Computed values

TM gives V2MnPd6 (C2/m, No. 12) (remark: doubtful: it includes the strain energy of another functional's geometry) a formation energy of -0.20 eV per atom.

LDA predicts that the (100) facet of Ca3Rh (Pnma, No. 62) (7.6 Å film) (remark: doubtful: it includes the strain energy of another functional's geometry) has a surface energy of 0.87 J/m².

LAK predicts that rhombohedral lanthanum gallate has a calculated widest gap near the Fermi level of 4.768 eV and a calculated gap between filled and empty levels of 4.768 eV. In the lab, LaGaO3 (Pnma) shows a band gap of 4.4 eV.

PET-MAD-S 1.6 (machine-learned potential) predicts that the (101) surface of PtAuSn4 (P4/mmm) (7.6 Å film) has a surface energy of 0.54 J/m².

HSE06+D3 predicts that Sb2SeTe2 (C2/m, No. 12) has a lattice constant a of 7.237 Å, a lattice constant b of 4.175 Å, a lattice constant c of 10.35 Å, a density of 6.312 g/cm³, a mean distance to the nearest neighbour of 2.966 Å and a mean distance from Sb to its 6 nearest neighbours of 2.977 Å.

MGGAC predicts that a slab cut parallel to the (10-11) plane of Ti3In2 (about 8 Å thick ({411} on the underlying cubic axes), with Al for the outermost In) has a magnetic moment of 0.64 μB per atom.

MACE-MPA-0 (machine-learned potential) gives the (010) facet of Ca3Zn4 (Immm, No. 71) (11.1 Å film) a surface energy of 0.73 J/m².

PET-OMat-S (machine-learned potential) predicts that a neutral As vacancy (site 1 of 3) in Ga3NAs2 (Pmm2) (24-atom cell, from the pure elements) has a formation energy of 1.95 eV.